| Compound | Space group | Theory | Result | experiment |
|---|---|---|---|---|
| PbAl(OH)2F3 | P-1 | r2SCAN and r2SCAN+rVV10 | electronic permittivity 2.86; ionic permittivity 8.32; refractive index 1.69; birefringence 0.046; reflectance below the gap 0.066; electronic polarisability 8.85 Å³ per formula unit | refractive index = 1.682 (at 589 nm, middle principal value, optical mineralogy) |
| BiLaO3 | R-3 | hybrid DFT (HSE06) | electronic permittivity 4.57; refractive index 2.14; birefringence 0.080; reflectance below the gap 0.131; electronic polarisability 11.2 Å³ per formula unit | - |
| Sr4BaO5 | C2/m | DFT (r2SCAN) | electronic permittivity 3.61; ionic permittivity 17.8; refractive index 1.90; birefringence 0.002; reflectance below the gap 0.096; electronic polarisability 20.0 Å³ per formula unit | - |
| NiZnCuF6 | P42nm | hybrid DFT (HSE06) | electronic permittivity 2.44; refractive index 1.56; birefringence 0.013; reflectance below the gap 0.048; electronic polarisability 7.82 Å³ per formula unit | - |
| CuBaAs2O7 | P21/c | hybrid DFT (HSE06) | electronic permittivity 3.08; refractive index 1.76; birefringence 0.073; reflectance below the gap 0.075; electronic polarisability 15.7 Å³ per formula unit | - |
| SrBaNF | R3m | DFT (r2SCAN) | electronic permittivity 4.83; ionic permittivity 15.4; refractive index 2.20; birefringence 0.335; reflectance below the gap 0.140; electronic polarisability 11.1 Å³ per formula unit | - |
| IrSF | P3m1 | hybrid DFT (HSE06) | electronic permittivity 7.25; refractive index 2.69; birefringence 1.050; reflectance below the gap 0.210; electronic polarisability 7.36 Å³ per formula unit | - |
| Au3SbS3 | R3c | hybrid DFT (HSE06) | electronic permittivity 8.85; refractive index 2.97; birefringence 0.019; reflectance below the gap 0.247; electronic polarisability 27.7 Å³ per formula unit | - |
| KCaBe2B2O6F | P-31c | DFT (r2SCAN) | electronic permittivity 2.57; ionic permittivity 4.26; refractive index 1.60; birefringence 0.071; reflectance below the gap 0.054; electronic polarisability 11.5 Å³ per formula unit | - |
| Cr4GaAuS8 | F-43m | hybrid DFT (HSE06) | electronic permittivity 8.68; refractive index 2.95; birefringence 0.000; reflectance below the gap 0.243; electronic polarisability 43.8 Å³ per formula unit | - |
| Li3AlB2O6 | P-1 | hybrid DFT (HSE06) | electronic permittivity 2.48; refractive index 1.58; birefringence 0.062; reflectance below the gap 0.050; electronic polarisability 9.00 Å³ per formula unit | - |
| BaBi6O4(PO4)4 | P-1 | DFT (r2SCAN) | electronic permittivity 4.15; ionic permittivity 33.9; refractive index 2.04; birefringence 0.060; reflectance below the gap 0.117; electronic polarisability 53.2 Å³ per formula unit | - |
| Sr2InMoO6 | P21/c | r2SCAN+U and HSE06 | electronic permittivity 4.44; ionic permittivity 18.1; refractive index 2.11; birefringence 0.014; reflectance below the gap 0.127; electronic polarisability 16.9 Å³ per formula unit | - |
| monoclinic strontium cobalt tungstate | - | hybrid DFT (HSE06) | electronic permittivity 4.36; refractive index 2.09; birefringence 0.004; reflectance below the gap 0.124; electronic polarisability 15.8 Å³ per formula unit | - |
| ZnBaCl4 | Pnna | r2SCAN and r2SCAN+rVV10 | electronic permittivity 2.90; ionic permittivity 3.65; refractive index 1.70; birefringence 0.045; reflectance below the gap 0.068; electronic polarisability 15.5 Å³ per formula unit | - |
| Mo2Dy2O7 | I41/a | r2SCAN+U and HSE06 | electronic permittivity 5.86; ionic permittivity 25.8; refractive index 2.42; birefringence 0.010; reflectance below the gap 0.172; electronic polarisability 20.1 Å³ per formula unit | - |